{"compound": "InS", "space_group": "Pnnm", "system": "uniaxially strained by -1.5% along [100]", "experiment": "InS (orthorhombic, Pnnm): a = 4.451, b = 10.65, c = 3.946 Å (single crystal, 275 K, single-crystal X-ray diffraction, on the paper's own axes); unstrained InS (Pnnm): density 5.18 g/cm³", "method": "HSE06 hybrid DFT", "length of lattice vector a [Å]": 4.808, "b-axis length [Å]": 10.58, "length of lattice vector c [Å]": 3.959, "crystallographic density Dx [g/cm^3]": 4.844, "average nearest-neighbor distance [Å]": 2.516, "shortest In–neighbor distance in the first coordination shell [Å]": 2.516}
{"compound": "Ba₄Zr₃O₁₀", "space_group": "I4/mmm", "system": "at 12 gigapascals", "method": "r2SCAN meta-GGA", "length of lattice vector a [Å]": 4.108, "length of lattice vector c [Å]": 29.48, "crystallographic density Dx [g/cm^3]": 6.561, "average nearest-neighbor distance [Å]": 2.209, "shortest Zr–neighbor distance in the first coordination shell [Å]": 2.054, "maximum distance from Zr to its first-shell neighbors [Å]": 2.081}